[hybrid DFT (HSE06)] SrAg6As2 [P4/mmm], neutral As vacancy, 36-atom cell, from the pure elements (remark: doubtful: it includes the strain energy of another functional's geometry): formation energy = 0.59 eV
[hybrid DFT (HSE06)] Bi₃SbO₇ [P-1], Cd on the Bi site (6-fold site), 1 in every 12 substituted: computed widest gap near the Fermi level = 2.513 eV, computed gap between filled and empty levels = 0.989 eV, net spin moment of the cell = 1 μB, largest spin moment on one atom = 0.165 μB [experiment: undoped Bi3SbO7 (P-1): band gap 2.71 eV (powder, UV-vis diffuse reflectance)]
[hybrid DFT (HSE06)] Rb2Al3 [I4/mmm]: volume = 32.5 Å³/atom
[DFT (PBEsol)] inverse Heusler Mn₂CoGe [F-43m], Pt on the Co site, 1 in every 8 substituted (remark: doubtful): density of states within about 0.4 eV of the Fermi level = 0.754 states/eV per atom, spin polarisation near the Fermi level = 66.77 %, net spin moment of the cell = 25.01 μB, largest spin moment on one atom = 2.676 μB
[DFT (PBEsol)] Zr3NbN4 [R-3m], (11-20) surface, 6.4 Å film: computed band gap = 0.00 eV
[DFT (PBEsol)] MnSb₂ (manganese diantimonide) [Pa-3], (001) surface, 9.7 Å slab: work function = 4.45 eV
[DFT (PBEsol)] MgZnO2 [Pna21]: volume = 11.9 Å³/atom
[DFT-LDA] Cs₂Hg₃Ge₂S₈ [P-1], neutral Ge-site vacancy, 30-atom supercell, elemental reference states (remark: doubtful: it includes the strain energy of another functional's geometry): formation energy = 2.80 eV
[BEEF-vdW] Ca₂RhF₈ [C2/m], (001) surface, 12.7 Å slab (remark: doubtful: it includes the strain energy of another functional's geometry): surface energy = 0.45 J/m2
[DFT (r2SCAN)] SrLaCuSe₃ [P2₁/m], (010) surface, 10.3 Å slab: computed band gap = 1.31 eV
[optPBE-vdW] half-Heusler TaCoSn, Pb on the Sn site, 1 in every 8 substituted: substitution energy = 1.18 eV
[sX-LDA] BeS [P-3m1]: electron effective mass = 0.52 m_e
[DFT (r2SCAN)] NbWMo₂ [Immm], (010) surface, 9.0 Å slab: mean distance to the nearest neighbour = 2.697 Å, distance between the film's outermost nuclei = 6.817 Å, shortest distance between two atoms = 2.662 Å
[r2SCAN+SOC] Nb₅Si₃ (pentaniobium trisilicide) [Fmmm], Ga on the Si site (9-fold site), 1 in every 12 substituted: density of states within about 0.4 eV of the Fermi level = 0.362 states/eV per atom
[DFT (r2SCAN)] NbWCo₄ [P-3m1], Fe on the Co site (site 1 of 3), 1 in every 24 substituted: density of states within about 0.4 eV of the Fermi level = 1.074 states/eV per atom, spin polarisation near the Fermi level = -27.04 %, net spin moment of the cell = 43.94 μB, largest spin moment on one atom = 2.758 μB
[DFT-LDA] RbSc₅Se₈ [C2/m]: hole mass (harmonic mean over directions) = 0.325 m_e
[HSEsol] delta′-niobium mononitride, La on the Nb site, 1 in every 18 substituted: density of states within about 0.4 eV of the Fermi level = 0.210 states/eV per atom
[DFT (r2SCAN)] Ca₂Ag₃AlSn₄ [C222], Pb on the Sn site (site 3 of 3), 1 in every 12 substituted: substitution energy = 0.41 eV
[DFT (r2SCAN)] SrCd2, (110) film, about 11 Å thick, with Ag for the outermost Cd: work function = 3.13 eV
[DFT (PBEsol)] KRbGeI₄ [Cmcm] (remark: doubtful: it relaxed to a cell whose proportions differ from the given one's by over 8%): electron effective mass = 0.13 m_e
[r2SCAN-L] Y2Pt3AlSi4 [P-4m2], neutral Pt-on-Y antisite, 30-atom cell: density of states within about 0.4 eV of the Fermi level = 0.310 states/eV per atom
[DFT (PBEsol)] TlNbOF₄ [C2] (remark: without LO-TO splitting): highest zone-center phonon = 715 cm-1
[r2SCAN+D3(BJ)] Ga2Si2O7 [P21/c], (010) surface, 14.1 Å film: electron affinity = 4.55 eV
[DFT (r2SCAN)] PtTe₂ (platinum ditelluride) [P-3m1], B on the Pt site, 1 in every 18 substituted: density of states within about 0.4 eV of the Fermi level = 0.341 states/eV per atom